Relaxed structures from a DFT study of As on Al's site in AlP (F-43m)

They can include metastable forms and reference structures, such as a clean host or a free molecule. Learned potentials proposed many of the starting structures, and made any amorphous part.

A periodic cell (Al26AsP27, charge -1, atomic moments summing to 0.4 μB), relaxed in r2SCAN with forces of up to 0.28 eV/Å left:
54
Lattice="-8.2175 0 8.2175 0 8.2175 8.2175 -8.2175 8.2175 0" pbc="T T T"
Al -5.479 2.778 2.735
Al -8.245 5.483 2.78
Al -10.99 8.241 2.805
P -4.104 4.149 4.113
P -6.853 6.867 4.113
P -9.587 9.63 4.12
Al -13.632 8.24 5.445
Al -8.2 2.738 5.507
Al -2.723 2.783 5.496
Al -5.476 5.507 5.492
Al -8.226 8.237 5.475
P -9.587 6.86 6.845
P -12.315 9.628 6.847
P -6.837 4.129 6.855
P -4.101 6.866 6.869
P -6.851 9.605 6.859
P -9.572 12.384 6.861
As -0.205 7.825 8.022
Al -10.932 2.743 8.238
Al -13.651 5.48 8.19
Al -8.213 5.489 8.221
Al -10.958 8.237 8.209
Al -5.471 8.235 8.232
Al -13.73 10.938 8.248
Al -8.216 10.99 8.22
Al -10.981 13.696 8.261
P -15.108 9.584 9.535
P -9.579 4.13 9.599
P -12.322 6.869 9.581
P -6.838 6.858 9.599
P -9.575 9.605 9.585
P -4.108 9.613 9.608
P -12.348 12.299 9.592
P -6.851 12.378 9.585
P -9.786 14.974 9.791
Al -13.736 8.243 10.915
Al -16.403 10.935 10.918
Al -10.945 5.509 10.957
Al -8.202 8.236 10.966
Al -10.962 10.951 10.967
Al -13.684 13.683 10.97
P -9.566 6.865 12.334
P -12.335 9.566 12.318
P -6.826 9.616 12.327
P -15.063 12.298 12.307
P -9.574 12.298 12.348
P -12.313 15.055 12.34
Al -10.946 8.22 13.707
Al -13.686 10.951 13.689
Al -16.389 13.701 13.676
Al -10.95 13.679 13.7
P -14.855 14.974 14.876
P -9.613 9.642 15.049
P -12.303 12.298 15.074
